Computed values

formula, symmetry, case, method, volume [Å³ per atom], measured
InLiTe₂, R3m, -, MACE-MPA-0 (machine-learned potential), 33, -
C15 Ir₂Ca, Fd-3m, -, DFT (PBEsol), 18, -
SnSi2, P3m1, -, MACE-MPA-0 (machine-learned potential), 25, -
PtNiSi2, P21, +3% biaxial strain in the (001) plane, TPSS, 14, -
NbMg₁₄Na, P-6m2, -, SCAN, 22, -
GeO, Pmn21, -, DFT-LDA, 15, -
Mn₂LiS₄, Fd-3m, -, SevenNet-0 (machine-learned potential), 17, -
SnSSe, P-3m1, -, rVV10, 25, -
B2 ZrCu, -, -, MEAM (force field), 17, -
L11 CuNi, -, 6 GPa, DFT (PBEsol), 10, -
MoReO₆, P4/mmm, +0.8% equibiaxial strain in (001), DFT (PBEsol), 14, -
α-MnTe, -, -, DFT (r2SCAN), 24, "volume = 25.70 Å³/atom (300 K, diffraction)"
FeCo, C2/m, -, SevenNet-0 (machine-learned potential), 11, FeCo (Pm-3m): volume = 11.66 Å³/atom (diffraction)
SnS, P6₃/mmc, -, rVV10, 26, SnS (Pnma): volume = 24.54 Å³/atom (diffraction)
TaCe₃O₆Cl₃, P6₃/m, +1.6% equibiaxial strain in (0001), PET-OMat-S (machine-learned potential), 16, unstrained TaCe3O6Cl3 (P63/m): volume = 15.49 Å³/atom (diffraction)
rock-salt CuO, -, -, DFT (PBEsol), 9, CuO (C2/c): volume = 10.13 Å³/atom (diffraction)